We ran HSE06@PBE on the (110) surface of ZnO (F-43m) (8.2 Å film) and found that its calculated band gap is 2.8 eV. As measured, bulk ZnO (zinc blende, F-43m) has a band gap of 3.27 eV. When CoNi2RuSi8 (P4/mmm) is calculated with PET-OMat-S (machine-learned potential), the mean atomic volume is 14 Å³ per atom. When Pb2STe (#166) is calculated with LAK (remark: doubtful: it includes the strain energy of another functional's geometry), the formation energy from the elements is -0.6 eV/atom. We ran DFT-LDA on a neutral Si vacancy (site 2 of 2) in LaSi2NbO8 (I-4m2) (36-atom cell) and found that its calculated width of the largest electronic gap close to EF is 1.325 eV and its calculated energy gap between occupied and unoccupied states is 1.325 eV. We ran DFT (PBEsol) on Mg2Cd2HgTeSe4 (C2) and found that its highest Γ-point phonon frequency of the simulation cell is 277.7 1/cm and its enthalpy of mixing ΔH_mix from the C2 end members Mg2Cd2HgTe5 and Mg2Cd2HgSe5 is 13.76 meV per atom. We ran HSEsol on the (11-20) surface plane of Hg2SSe (#156) (8.5 Å thin film) and found that its calculated band gap is 1.6 eV. We ran rev-vdW-DF2 on a 2D slab of MnBi2Te4 (#166) (1-layer slab) and found that its maximum atom-resolved spin moment is 4.162 μ_B. We ran DFT-LDA on ScBi2AlO6 (#146) and found that its length of lattice vector a is 5.499 Å, its c-axis length is 13.63 Å, its ρ_calc is 8.179 g/cc, its mean nearest-neighbour (NN) spacing is 2.004 Å and its average distance from Bi to its 6 nearest neighbors is 2.388 Å. We ran DFT (PBEsol) on Pb incorporated on the Pt sublattice (Pb_Pt) in L10 PtPd (doped with 12.5% lead and biaxially strained by -0.5% in the (001) plane) (remark: doubtful) and found that its electronic density of states near the Fermi level (within about 0.4 eV) is 1.264 states/eV per atom. We ran r2SCAN meta-GGA on the (0001) surface plane of ReRu3 (#194) (8.7 Å thin film) and found that its E_vac − EF is 5.0 eV. We ran optB88-vdW on Re incorporated on the Ta sublattice (Re_Ta) in TaMoS2Se2 (#187) (1-in-4 replacement) and found that its electronic density of states near the Fermi level (within about 0.4 eV) is 0.223 states/eV per atom. We ran HSE06 hybrid DFT on alpha-LiGaO2 (R-3m) and found that its calculated band gap is 5.8 eV. In experiments on LiGaO2 (Pna21), the band gap is 5.6 eV (powder, optical band gap). When LaTiO3 (#167) is calculated with MACE-MPA-0 (machine-learned potential), the mean atomic volume is 12 Å³ per atom. In the lab, LaTiO3 (Pm-3m) shows a volume of 12.05 Å³/atom (diffraction). We ran DFT (PBEsol) on the (110) surface plane of Na2PS3 (#12) (16.7 Å thin film) and found that its mean nearest-neighbour (NN) spacing is 2.291 Å, its slab thickness between the outermost nuclei is 15.45 Å and its separation of the closest pair of atoms is 2.014 Å. We ran DFT (PBEsol) on Al3GaSb3Bi (#25) and found that its mean atomic volume is 30 Å³ per atom. When the (100) surface plane of permingeatite (Cu3SbSe4) (11.3 Å thin film) is calculated with DFT (PBEsol), the calculated band gap is 0.0 eV. As measured, bulk Cu3SbSe4 (I-42m) has a band gap of 0.31 eV. When Ti incorporated on the Sb sublattice (Ti_Sb) (site 2 of 3) in a sheet of BiSb3Se2Te4 (1-in-6 replacement) is calculated with HSEsol, the total spin magnetic moment of the cell is 0.995 μ_B and the maximum atom-resolved spin moment is 0.883 μ_B. When 1T-PdSe2 (#164) is calculated with DFT (PBEsol), the calculated band gap is 0.0 eV. As measured, PdSe2 (layered pentagonal, Pbca) has a band gap of 0.5 eV (optical transmission and reflection). When SnGeSe4 (#10) is calculated with PBE+D3(BJ), the mean interlayer distance is 5.915 Å. When L12 FeNi3 (#221) is calculated with EAM (force field), the mean atomic volume is 11 Å³ per atom. When it is measured, the volume is 11.14 Å³/atom (diffraction). We ran MACE-MPA-0 (machine-learned potential) on BaSr2Sn3O9 (#164) and found that its mean atomic volume is 14 Å³ per atom. When the (001) surface plane of anatase HfO2 (13.2 Å thin film) is calculated with DFT (PBE), the ionization potential is 5.9 eV. When a neutral Se interstitial (Se_i) in ZrSe3 (#11) (32-atom cell, Zr-rich growth conditions) is calculated with PBE+D3(BJ), the E_form is 3.0 eV. When the (11-20) surface plane of InPbTe2 (#166) (4.5 Å thin film) is calculated with DFT (PBE), the mean nearest-neighbour (NN) spacing is 3.015 Å, the slab thickness between the outermost nuclei is 2.591 Å and the separation of the closest pair of atoms is 3.011 Å. When a 2D slab of Ga2TeSe (#160) (thickness of 2 layers) is calculated with DFT-LDA (remark: doubtful), the electron affinity χ is 4.3 eV. When Br incorporated on the Se sublattice (Br_Se) in Li3PSeS3 (#8) (1-in-8 replacement) is calculated with HSE06 hybrid DFT, the calculated energy gap between occupied and unoccupied states is 1.617 eV, the total spin magnetic moment of the cell is 1 μ_B and the maximum atom-resolved spin moment is 0.280 μ_B. We ran r2SCAN meta-GGA on the (10-10) surface plane of C14 TaMn2 (4.1 Å thin film) (remark: doubtful) and found that its electronic density of states near the Fermi level (within about 0.2 eV) is 1.973 states/eV per atom. We ran DFT-LDA on a 2D slab of HfZr2Se6 (#148) (thickness of 3 layers) and found that its ionization potential is 5.8 eV. We ran r2SCAN meta-GGA on Bi incorporated on the Te sublattice (Bi_Te) in NaAlSTe (#25) (1-in-8 replacement) and found that its length of lattice vector a is 3.830 Å, its unit cell dimension b is 4.222 Å, its c-axis length is 6.979 Å, its average bond length at the dopant site (2 nearest neighbors) is 2.690 Å and its volume change per atom is 0.438 %. We ran PBE+U on a neutral Li-on-Mn antisite defect (Li_Mn) in LiMnNbO4 (#95) (supercell size: 28 atoms) and found that its calculated width of the largest electronic gap close to EF is 1.922 eV and its calculated energy gap between occupied and unoccupied states is 0.478 eV. We ran r2SCAN+rVV10 on a 2D slab of Sc2Ge2S5 (#164) (1-layer slab) and found that its mean nearest-neighbour (NN) spacing is 2.589 Å, its thickness t measured between outermost atomic centres is 12.09 Å and its length of lattice vector a is 3.760 Å. We ran PBE0@PBE on the (11-20) surface plane of ZrSiC2 (#156) (6.6 Å thin film) and found that its calculated band gap is 1.5 eV.